{"compound": "W2Se3S", "system": "ultrathin sheet", "method": "HSE06", "remark": "doubtful", "electron affinity [eV]": 3.34}
{"compound": "TaNb3C4", "space_group": "Pm", "system": "on the lattice of TaNb3N4", "method": "r2SCAN", "DOS near EF (about ±0.2 eV) [states/eV per atom]": 0.538}
{"compound": "ilmenite NaSbO3", "space_group": "R-3", "experiment": "band gap = 3.6 eV (ilmenite)", "method": "GLLB-SC", "calculated lowest direct bandgap [eV]": 5.784}
{"compound": "Ba3ZrHf2O9", "space_group": "#164", "method": "MACE-MPA-0 (machine-learned potential)", "G_Hill [GPa]": 92.86, "E_VRH [GPa]": 232.4, "elastic tensor component C11 [GPa]": 276.5, "elastic tensor component C12 [GPa]": 92.36, "elastic tensor component C13 [GPa]": 99.03, "elastic tensor component C33 [GPa]": 269.6}
{"compound": "Ta2O5", "space_group": "Pmmn", "system": "-0.5% uniaxial strain along [001]", "experiment": "unstrained Ta2O5 (Pmmm): volume = 12.73 Å³/atom (diffraction)", "method": "SevenNet-0 (machine-learned potential)", "remark": "doubtful", "volume per atom [Å^3/atom]": 14.1}
{"compound": "Hf2TiS6", "system": "ultrathin sheet, +1% in-plane biaxial strain", "method": "vdW-DF", "ionization energy [eV]": 6.42}
{"compound": "WZrS4", "space_group": "#187", "method": "LDA", "E_f [eV per atom]": -1.35}
{"compound": "TiZrS4", "space_group": "#164", "method": "PBE+D3(BJ)", "ρ_calc [g/cm³]": 3.712, "average nearest-neighbour interatomic distance [Å]": 2.488, "unit-cell edge length a [Å]": 3.508, "length of lattice vector c [Å]": 11.22, "mean Zr-site bond distance (CN = 6) [Å]": 2.532}
{"compound": "AgCu4Al5", "space_group": "C2/m", "system": "+1.2% uniaxial strain along [010]", "method": "PBE+D3(BJ)", "volume per atom [Å^3/atom]": 14.4}
{"compound": "Sc4Al3Ru", "space_group": "Im-3m", "method": "PET-OMat-S (machine-learned potential)", "G_Hill [GPa]": 58.13, "E_VRH [GPa]": 144.4, "elastic tensor component C11 [GPa]": 128.5, "elastic tensor component C12 [GPa]": 75.48, "elastic tensor component C44 [GPa]": 97.66, "ν_VRH": 0.242}
{"compound": "Na6Cl5Br", "space_group": "#65", "method": "rev-vdW-DF2", "effective mass of electrons [m_0]": 0.38}
{"compound": "Y7AlN8", "space_group": "#8", "method": "LDA", "hole effective mass (harmonic mean over directions) [m_0]": 0.448}